Computed values

PET-OMat-S (machine-learned potential) predicts that the neutral vacancy (VGe) (site 1 of 2) in ST12 germanium (24-atom supercell, referenced to the pure elements) has a defect formation enthalpy ΔH_f of 1.8 eV.
GGA-PBEsol predicts that a neutral phosphorus vacancy defect (VP) (4-fold site) in NbP₂ (niobium diphosphide) (C2/m, #12) (36-atom simulation cell) (remark: doubtful) has a cell spin magnetic moment of 0.222 μ_B and a maximum local spin moment of 0.025 μ_B.
GGA-PBEsol gives the (010) surface of HfPdSi (Pnma) (5.8 Å film) an E_vac − E_F of 4.4 eV.
GGA-PBE gives a neutral Ti-on-Hf antisite (site 1 of 2) in Hf2ZrTiO8 (Cm) (36-atom cell) a mean radial shift ⟨Δr⟩ of the defect's first neighbours (negative if inward) of -0.077 Å and a max. displacement of host atoms of 0.123 Å.
As measured, SiO2 (P3221) has a volume of 12.55 Å³/atom (diffraction). r²SCAN predicts that SiO₂ (silicon(IV) oxide) (P6₃22, #182) has a cell volume per atom of 16 Å^3/atom.
GGA-PBEsol predicts that a carbon-on-nitrogen substitution (CN) (next to 2 Nb and 4 Ta) in Ta₂NbN₃ (Amm2, #38) (1 of 15 replaced) has an average DOS within approximately ±0.4 eV of the Fermi level of 0.228 states/eV per atom.
GGA-PBE gives the (001) surface of LaNbO₄ (lanthanum orthoniobate) (I4₁/a, #88) (slab thickness = 11.7 Å) an ionization potential (IP) of 6.9 eV.
GGA-PBE predicts that the (010) surface of NbW₂ (Fmmm, #69) (slab thickness = 4.5 Å) has an average DOS within approximately ±0.2 eV of the Fermi level of 1.089 states/eV per atom.
GGA-PBE predicts that the (010) surface of Pt₃S₂Se₄ (C2/m, #12) (slab thickness = 3.7 Å) has an E_vac − E_F of 5.0 eV.
r²SCAN+rVV10 predicts that the (001) surface of YInN2 (I41/amd) (9.4 Å film) (remark: doubtful: the gap is so narrow that the bands may be crossed or inverted) has a computed minimum direct energy gap of 0.343 eV.
revPBE predicts that the (100) surface of MnP-type nickel monosilicide (slab thickness = 13.0 Å) has an average DOS within approximately ±0.2 eV of the Fermi level of 0.455 states/eV per atom.
r²SCAN gives a fluorine-on-oxygen substitution (FO) (site 2 of 4) in CaZn₃O₄ (R3m, #160) (dopant: F, 6.25%) a length of lattice vector a of 3.354 Å, a c of 32.81 Å, an average distance from the dopant site to its 4 nearest neighbors of 2.182 Å and an atomic volume change ΔΩ/Ω_0 of 1.946 %.
GLLB-SC gives a 2D slab of PbCdBr₄ (P2/m, #10) (2 layers thick) a computed minimum direct energy gap of 4.726 eV.
GGA-PBE gives the (110) surface of MnFeB8 (P2/m) (5.0 Å film) an average nearest-neighbour interatomic distance of 1.720 Å, a separation of the film's two opposite outermost atomic planes of 3.571 Å and a smallest interatomic separation of 1.626 Å.
LDA predicts that the (100) surface of TiSi2-type titanium digermanide (slab thickness = 5.0 Å) (remark: doubtful: it includes the strain energy of another functional's geometry) has a surface energy σ of 1.7 J m⁻².
r²SCAN predicts that a 2D slab of Sn₂RhVTe₆ has a maximum local spin moment of 1.897 μ_B.
PET-OMat-S (machine-learned potential) gives orthorhombic MgSiN2 (Pna21) a cell volume per atom of 11 Å^3/atom.
r²SCAN gives the (010) surface of ordered Cd₀.₇₅Zn₀.₂₅Te (Cm, #8) (slab thickness = 6.8 Å) (remark: doubtful: it includes the strain energy of another functional's geometry) a surface energy σ of 0.2 J m⁻².
GGA-PBE gives a neutral Hf vacancy in HfZrSe2Te2 (P3m1) (24-atom cell, from the pure elements) (remark: doubtful: it includes the strain energy of another functional's geometry) a defect formation enthalpy ΔH_f of 4.4 eV.
vdW-DF gives a sheet of InGaS2 (R3m) (2 layers) a cleavage energy E_cl of 0.3 J m⁻².
LDA predicts that LaCu₂InO₄ (C2/m, #12) has a conduction-band effective mass of 0.49 mₑ.
GGA-PBEsol gives the (010) surface of GaAl₂P₂As (Imm2, #44) (slab thickness = 5.9 Å) (remark: doubtful: it includes the strain energy of another functional's geometry) a surface energy σ of 1.0 J m⁻².
GGA-PBE gives Nb₂W₃Mo₂ (C2/m, #12) (remark: doubtful: it includes the strain energy of another functional's geometry) a formation energy from the elements of 0.0 eV per atom.
r²SCAN+rVV10 predicts that a chlorine-on-tellurium substitution (ClTe) (site 1 of 2) in Sn₂SSeTe₂ (P3m1, #156) (1 of 8 replaced) has an average DOS within approximately ±0.4 eV of the Fermi level of 0.285 states/eV per atom.